DFT results

BaO (P4/nmm, No. 129) by PBE+D3(BJ) -> calculated band gap 3.35 eV; vs lab value: BaO (rocksalt, Fm-3m): band gap = 4.0 eV
VGeO4 (Cmmm, No. 65), cell parameters taken from MnGeO4 by PBEsol -> calculated band gap 0.00 eV
Cs2CdPbH6 (Fm-3m, No. 225) by MS2 -> calculated band gap 0.00 eV
InAlGa2As2P2 (Pm, No. 6) by HSE06 -> calculated band gap 1.76 eV
rutile SnO2 by LDA (VWN) -> calculated band gap 1.09 eV; vs lab value: band gap = 3.8 eV (rutile, powder, UV-vis-NIR diffuse reflectance)
YScGa2O6 (P-3m1, No. 164) by PBEsol -> calculated band gap 2.66 eV
InY2AlN4 (P-4m2, No. 115), [100] axis strained uniaxially by -0.5% by PBEsol (remark: doubtful: the gap is so narrow that the bands may be crossed or inverted) -> calculated band gap 0.11 eV
Sb2Se2Te (R-3m, No. 166), cell parameters taken from Ga2Se2Te by LDA -> calculated band gap 0.00 eV
B1 MgO, at 3 GPa by GW (G0W0@PBE) -> calculated band gap 7.55 eV; vs lab value: MgO (magnesia, Fm-3m) at ambient pressure: band gap = 7.8 eV
InPO4 (Pnma, No. 62) by PBE0@PBE -> calculated band gap 5.64 eV; vs lab value: InPO4 (orthorhombic, Cmcm): band gap = 4.5 eV
PbCrO3 (Pm-3m) by optB88-vdW (remark: not the ground state) -> calculated band gap 0.00 eV
NbWCN (Pmm2, No. 25), -4.5% biaxial strain parallel to (010) by WC -> calculated band gap 0.00 eV